HSE06 run on NaAgBr2 (P4/mmm) finished: calculated min. direct gap = 3.87 eV
r²SCAN run on Ca2C (P4/mmm) finished: electron–phonon coupling constant times mean square phonon energy in r2SCAN = 305 meV², r2SCAN logarithmically averaged phonon energy ħω_log = 19.4 meV, superconducting thermodynamic critical field B_c at T = 0 K = 0 mT
r²SCAN run on RhSCl (F-43m) finished: E_f = -0.75 eV/atom
PBE, with polar phonons by Feynman's polaron run on Be4IBrF6 (Cm) finished: large-polaron mass m_pol (electrons) = 0.743 m₀
r²SCAN run on pyrochlore Sn2Lu2O7 finished: bulk modulus K = 192 GPa
linear response in r2SCAN run on NiAs-type SnAu finished: λ_e-ph = 0.55
r²SCAN run on YLuO2Te (P-3m1) finished: E_f = -3.12 eV/atom
HSE06 run on KCuZrSe3 (Cmmm) finished: E_f = -1.30 eV/atom
r2SCAN+rVV10 run on KRbO (R-3m) finished: net magnetic moment μ = 0.00 μB per atom
r²SCAN run on ZnSrSb2 (P4/nmm) finished: E_f = -0.68 eV/atom
r²SCAN run on ordered Ga0.5Al1.5O3 (Pna2_1), no spin finished: atomic volume = 9.3 Å³ per atom
r2SCAN+rVV10 run on NbSe2I2 (C2/m) finished: calculated min. direct gap = 1.24 eV
anisotropic Eliashberg theory in PBEsol run on TbSc4S5 (I4/m) finished: T_c (aniso. Eliashberg) = 7.0 K
r²SCAN run on SnCaN2 (Pna2_1) finished: electron effective mass for density of states calculations = 0.29 m₀, electron effective mass in the lightest direction = 0.28 m₀, heaviest principal electron mass = 0.34 m₀, splitting between the lowest and next conduction bands at the conduction band minimum = 2.48 eV, m*_DOS,h = 2.94 m₀, smallest principal effective mass of holes = 0.72 m₀
r²SCAN run on NaKO (P-62m) finished: net magnetic moment μ = 0.00 μB per atom
r²SCAN run on RuYSiH (P4/nmm), wavelength: 633, thickness: 10 finished: smallest eigenvalue of the plasma frequency tensor = 2.79 eV, reflectance R at λ = 633 nm = 45 %, localised surface plasmon Q factor (−ε_1/ε_2) for 633 nm light = 0.00, L* colour parameter = 74, a* = -5, b* (yellowness/blueness) = 12
r2SCAN+rVV10 run on Ba4PtHg3 (Im-3m) finished: width of the spectral range with hyperbolic behavior = 0.00 eV, metric chroma (C*) = 9, L* colour parameter = 71, a* = -7, b* (yellowness/blueness) = -6, smallest eigenvalue of the plasma frequency tensor = 4.64 eV
r²SCAN run on YbLiAs (Pnma) finished: E_f = -1.20 eV/atom
r²SCAN run on BaPb2F6 (P-31m) finished: E_f = -2.97 eV/atom
vdW-DF3-opt2 run on monoclinic KClO3 (P21/m) finished: atomic volume = 16.8 Å³ per atom [experimental value: volume 17.05 Å³/atom (diffraction)]
r2SCAN, for the best-conducting or the mean polarisation run on Bi6SrTe (P4/mmm) finished: lowest plasmon energy (best-conducting or mean polarization) = 4.48 eV
HSE06 run on Zn3Te2I2 (P-4m2) finished: calculated band gap E_g = 2.73 eV
r2SCAN with independent particles and G0W0's gap, where absorption reaches 1 per μm run on CaTa2O6 (Pm-3) finished: E(α = 1 μm⁻¹) = 4.51 eV
r²SCAN run on InPdSr (Pnma) finished: calculated band gap E_g = 0.00 eV
r2SCAN+D4 run on TiPtS4 (P-3m1) finished: mass per unit volume = 5.26 g/cm³, energy above the lowest-energy combination of other phases = 8 meV atom⁻¹
r2SCAN+rVV10 run on orthorhombic InS finished: pressure derivative of the average refractive index (dn/dP) = 88.97 10⁻³ per GPa, max. stress optical coefficient (SOC) = 41.1 per TPa, max. AOFM for longitudinal acoustic waves = 399.77 10⁻¹⁵ s³/kg, largest Brillouin scattering figure of merit n⁷p²/ρv = 5102.2 10⁻⁹ m² s/kg
r²SCAN run on PbBeB2O5 (P21/c) finished: mass per unit volume = 5.73 g/cm³, energy above the lowest-energy combination of other phases = -15 meV atom⁻¹, crystal binding energy relative to isolated atoms = 6.13 eV/atom
r2SCAN+rVV10 run on SbPSe3 (R3m) finished: atomic volume = 23.9 Å³ per atom
r2SCAN+rVV10 run on K2NbOBr5 (Imm2) finished: atomic volume = 29.5 Å³ per atom
PBE run on RhNiSc2 (Fm-3m), wavelength: 800, thickness: 10 finished: smallest eigenvalue of the plasma frequency tensor = 5.58 eV, reflectance R at λ = 800 nm = 57 %, localised surface plasmon Q factor (−ε_1/ε_2) for 800 nm light = 0.51, L* colour parameter = 66, a* = 6, b* (yellowness/blueness) = -1
r2SCAN+rVV10 run on SnCa2S4 (Cmmm) finished: atomic volume = 24.9 Å³ per atom
r²SCAN run on BiNaSe2 (R-3m) finished: mass per unit volume = 6.02 g/cm³, energy above the lowest-energy combination of other phases = -74 meV atom⁻¹, crystal binding energy relative to isolated atoms = 2.96 eV/atom [experimental value: BiNaSe2 (NaCl type, disordered cations, Fm-3m): density 6.4 g/cm³ (powder, pycnometer)]